Calculated properties

Task: estimate the GFN1-xTB (tight binding) result for InGaAlP3 [Cm] (remark: without LO-TO splitting).
Answer: maximum zone-center phonon frequency (no LO-TO splitting) 395 cm^-1

Q: What does GGA-PBEsol give for Mn2RuC6N6 [P-31m] (remark: not the ground state; without LO-TO splitting)?
A: The maximum zone-center phonon frequency (no LO-TO splitting) is 2087 cm^-1.

Task: estimate the PET-OMat-S (machine-learned potential) result for SrGaB2O6 [R-3] (remark: without LO-TO splitting).
Answer: maximum zone-center phonon frequency (no LO-TO splitting) 1175 cm^-1

Task: estimate the r²SCAN result for ZrTiV2Si2 [P4mm] (on the lattice of ZrTiTa2Si2) (remark: without LO-TO splitting).
Answer: maximum zone-center phonon frequency (no LO-TO splitting) 346 cm^-1

Q: What does HSE06 give for YHfB4 [P6/mmm] (remark: without LO-TO splitting)?
A: The maximum zone-center phonon frequency (no LO-TO splitting) is 786 cm^-1.

Q: What does rev-vdW-DF2 give for Al4TeSeS2 [R3m] (at 4 GPa) (remark: without LO-TO splitting)?
A: The maximum zone-center phonon frequency (no LO-TO splitting) is 483 cm^-1.

Q: What does r²SCAN give for BeCdSeTe [I212121] (remark: without LO-TO splitting)?
A: The maximum zone-center phonon frequency (no LO-TO splitting) is 463 cm^-1.

Task: estimate the Stillinger-Weber (force field) result for ZnS [R3m] (+3% biaxial strain in the (0001) plane) (remark: without LO-TO splitting).
Answer: maximum zone-center phonon frequency (no LO-TO splitting) 461 cm^-1
In the lab, unstrained ZnS (F-43m) shows a highest zone-centre phonon of 276.9 cm⁻¹ (inelastic neutron scattering at room temperature).

Q: What does GGA-PBEsol give for wurtz-stannite Ag2CdSiS4 (+2.4% biaxial strain in the (010) plane, other dimensions held) (remark: without LO-TO splitting)?
A: The maximum zone-center phonon frequency (no LO-TO splitting) is 489 cm^-1.

Q: What does Stillinger-Weber (force field) give for Cd5HgSe4Te2 [P3m1] (+3% uniaxial strain along [11-20]) (remark: without LO-TO splitting)?
A: The maximum zone-center phonon frequency (no LO-TO splitting) is 248 cm^-1.

Task: estimate the r²SCAN result for Ba3Zr2PbO9 [P-3m1] (-2.25% biaxial strain in the (0001) plane, other dimensions held) (remark: without LO-TO splitting).
Answer: maximum zone-center phonon frequency (no LO-TO splitting) 830 cm^-1

Task: estimate the PET-OMAD-S (machine-learned potential) result for Ti5Ir [P4/mmm] (remark: without LO-TO splitting).
Answer: maximum zone-center phonon frequency (no LO-TO splitting) 289 cm^-1

Task: estimate the PET-OMat-S (machine-learned potential) result for Ti2Ta2C3 [C2/m] (remark: without LO-TO splitting).
Answer: maximum zone-center phonon frequency (no LO-TO splitting) 683 cm^-1

Q: What does PET-OMAD-S+D3(BJ) (machine-learned potential) give for chalcopyrite AgGaTe2 (+1.2% shear strain between [100] and [001]) (remark: without LO-TO splitting)?
A: The maximum zone-center phonon frequency (no LO-TO splitting) is 212 cm^-1.

Task: estimate the GGA-PBEsol result for V6WSi [Pm-3] (remark: without LO-TO splitting).
Answer: maximum zone-center phonon frequency (no LO-TO splitting) 325 cm^-1

Task: estimate the HSE06 result for BaAuGa3 [I4mm] (remark: without LO-TO splitting).
Answer: maximum zone-center phonon frequency (no LO-TO splitting) 172 cm^-1